According to HSEsol, TaNb₄CN₄(110) [I4mm, No. 107] (slab thickness = 4.4 Å) (remark: doubtful: the k-mesh, or the interpolation on it, may be too coarse) has a workfunction of 2.9 eV. At the r2SCAN level, TaNbNi(100) [Fddd, No. 70] (slab thickness = 6.3 Å) shows a workfunction of 4.3 eV. At the HSE06 level, Sc₄Rh₃Cu(110) [P4/mmm, No. 123] (slab thickness = 11.2 Å) shows a workfunction of 3.9 eV. When TiTe2 (1T-CdI2 type, P-3m1) is measured, the work function is 5.5 eV ((001) face, very-low-energy electron diffraction). At the LDA level, a sheet of TiTe2 [P63mc] (2 layers) shows a workfunction of 5.1 eV. According to HISS, IrCo₅Al₆(010) [Cmmm, No. 65] (slab thickness = 6.1 Å) has a workfunction of 4.6 eV. When Hf (P63/mmc) is measured, the work function is 3.9 eV (commercially pure, 0.2-3% Zr). At the LDA level, the (0001) surface of hcp Hf [P63/mmc] (7.5 Å film) shows a workfunction of 4.6 eV. At the SG4 level, Ta₂Co(100) [I4/mcm, No. 140] (slab thickness = 9.1 Å) shows a workfunction of 3.6 eV. According to r2SCAN, the (110) surface of ZrRuIrAl [F-43m] (8.8 Å film) has a workfunction of 4.3 eV. At the HSE06 level, InSn₃Se₄(110) [P4/mmm, No. 123] (slab thickness = 5.9 Å) shows a workfunction of 4.2 eV. According to r2SCAN, the (100) surface of BaZn2Al5 [Immm] (10.6 Å film) has a workfunction of 3.6 eV. At the PBEsol level, VNi₃(100) [Pmmn, No. 59] (slab thickness = 6.1 Å) shows a workfunction of 5.1 eV. At the r2SCAN level, HfNb₂Ga₂(100) [P4/mbm, No. 127] (slab thickness = 10.5 Å) shows a workfunction of 3.9 eV.